Calculated properties

[vdW-DF-cx] LuScO3 (Pnma), (100) surface, 8.4 Å film: computed band gap = 3.16 eV
[DFT (PBEsol)] C15 TiCr2, Cr-site Na, sublattice concentration 1/16: D(E) averaged from about 0.4 eV below to about 0.4 eV above EF = 0.946 states/eV per atom
[MS1] tetragonal Rb2N3I (P4/mbm), (1 0 0) face, 6.2 Å thin film: ionisation energy = 5.28 eV
[PET-OMat-S (machine-learned potential)] rhombohedral dibarium nitride (R-3m): volume per atom = 35.8 A^3/atom [experiment: volume = 35.03 Å³/atom (293 K, diffraction)]
[DFT (PBEsol)] monoclinic ordered Hg0.4Zn0.6Se0.6Te0.4 (Cm), (0 1 0) face, 8.5 Å thin film: electron affinity (EA) = 4.15 eV
[DFT-LDA] hexagonal tungsten carbide (P-6m2), W-site vanadium, sublattice concentration 1/18: D(E) averaged from about 0.4 eV below to about 0.4 eV above EF = 0.222 states/eV per atom
[HSE06 hybrid DFT] monoclinic ordered In0.5Al0.5P0.25Sb0.75 (Cm): conduction-band effective mass = 0.10 m₀
[SevenNet-l3i5 (machine-learned potential)] orthorhombic Fe4Co intermetallic (Fmmm): volume per atom = 11.4 A^3/atom
[HSE06 hybrid DFT] InGaAsSb (Pmm2), neutral In-on-As antisite (site 3 of 3), 24-atom cell, from the pure elements (remark: doubtful: it includes the strain energy of another functional's geometry): defect formation enthalpy ΔHf = 2.22 eV
[DFT (PBEsol)] trigonal zirconium diboride (P-3m1), Zr-site Ni, sublattice concentration 1/18: D(E) averaged from about 0.4 eV below to about 0.4 eV above EF = 0.163 states/eV per atom
[r2SCAN meta-GGA] rhombohedral silver fulminate (AgNCO), C-site As, sublattice concentration 1/6: computed maximum bandgap in the neighbourhood of the Fermi energy = 1.248 eV, computed E_LUMO − E_HOMO = 1.248 eV
[mTASK] orthorhombic Pt3Au intermetallic (Cmmm): D(E) averaged from about 0.4 eV below to about 0.4 eV above EF = 1.049 states/eV per atom
[DFT (PBEsol)] hexagonal ZrNb3N4 (zirconium niobium nitride) (P-6m2): incompressibility = 320 GPa
[HSEsol] cubic Mg6In2N (magnesium indium nitride) (Fm-3m), (1 1 1) face, 10.2 Å thin film (remark: doubtful: it includes the strain energy of another functional's geometry): surface energy per unit area = 0.67 J/m2
[optB88-vdW] monoclinic Pd4Au2Cu5 intermetallic (C2/m), (1 0 0) face, 12.8 Å thin film (remark: doubtful): D(E) averaged from about 0.2 eV below to about 0.2 eV above EF = 0.359 states/eV per atom
[DFT (PBEsol)] elpasolite K2LiAlH6, neutral K monovacancy, calculated in a cell of 40 atoms: computed maximum bandgap in the neighbourhood of the Fermi energy = 2.388 eV, computed E_LUMO − E_HOMO = 0.000 eV
[r2SCAN0+SOC] hexagonal chromium disilicide: computed maximum bandgap in the neighbourhood of the Fermi energy = 2.174 eV, computed E_LUMO − E_HOMO = 2.174 eV [experiment: band gap = 0.35 eV]
[HSE06 hybrid DFT] monoclinic Ag2HgSiSe2Te2 (C2): computed maximum bandgap in the neighbourhood of the Fermi energy = 0.875 eV, computed E_LUMO − E_HOMO = 0.875 eV
[HSE06 hybrid DFT] tetragonal ordered Sc0.5Al0.5N (P4/nmm), (1 0 0) face, 12.3 Å thin film: electron affinity (EA) = 2.67 eV
[HISS+SOC] tetragonal Nb4N5 (niobium nitride) (I4/m): D(E) averaged from about 0.2 eV below to about 0.2 eV above EF = 0.144 states/eV per atom
[MACE-MPA-0 (machine-learned potential)] rhombohedral ordered Sn0.4Ge0.6Se0.2Te0.8 (R3m): lowest ω_opt(Γ) (< 0 if imaginary) = 29.21 cm^-1
[DFT-LDA] orthorhombic tantalum pentoxide (Cmmm), Ta-site Mo, dopant: Mo, 25%: net spin magnetic moment per cell = 0.920 Bohr magnetons, largest atomic spin magnetic moment = 0.660 Bohr magnetons
[DFT-LDA] orthorhombic Na2SnI2Cl2 (Cmmm): volume per atom = 29.3 A^3/atom
[HSE06 hybrid DFT] tetragonal ordered Sc5Ag4Sn0.5Si0.5 (I4/mmm): computed band gap = 0.00 eV
[r2SCAN meta-GGA] monoclinic Cs3IrF6 (cesium iridium fluoride) (C2/m), (0 1 0) face, 6.4 Å thin film: ionisation energy = 3.41 eV
[r2SCAN meta-GGA] Bi2InSbTe6, (010) thin film, ~10 Å thick, indexed on the ordered crystal's axes, outermost Sb replaced by V: net magnetization = 0.20 μB per atom
[DFT (PBEsol)] Sr2Mg5In3 (P-4m2), neutral Mg vacancy (site 4 of 4), 30-atom cell: D(E) averaged from about 0.4 eV below to about 0.4 eV above EF = 0.501 states/eV per atom
[DFT-LDA] tetragonal zirconia, Zr-site Zn, sublattice concentration 1/8: computed maximum bandgap in the neighbourhood of the Fermi energy = 3.734 eV, computed E_LUMO − E_HOMO = 0.000 eV [experiment: undoped ZrO2 (tetragonal, P42/nmc): band gap = 5.8 eV]
[HSE06 hybrid DFT] orthorhombic Sc6Ag5Cu intermetallic (Immm), neutral interstitial O, supercell size: 24 atoms, reference: pure elements (remark: doubtful: it includes the strain energy of another functional's geometry): defect formation enthalpy ΔHf = -4.30 eV
[r2SCAN meta-GGA] Cr8Ru (I4/mmm), neutral Cr vacancy (8-fold site), 27-atom cell: D(E) averaged from about 0.4 eV below to about 0.4 eV above EF = 0.847 states/eV per atom
[DFT (PBEsol)] Ta2VO6 (P42/mnm), Cu substituting for Ta, 1 in 8 (remark: not the ground state): net spin magnetic moment per cell = 8 Bohr magnetons, largest atomic spin magnetic moment = 1.639 Bohr magnetons
[PBEsol+DMFT] tetragonal NbVGe2Sb2 (P4mm): maximum long-time d-shell magnetic moment in the paramagnetic phase = 0.174 Bohr magnetons, largest instantaneous d-shell magnetic moment = 1.870 Bohr magnetons, ratio of the quasiparticle effective mass to the band mass = 1.194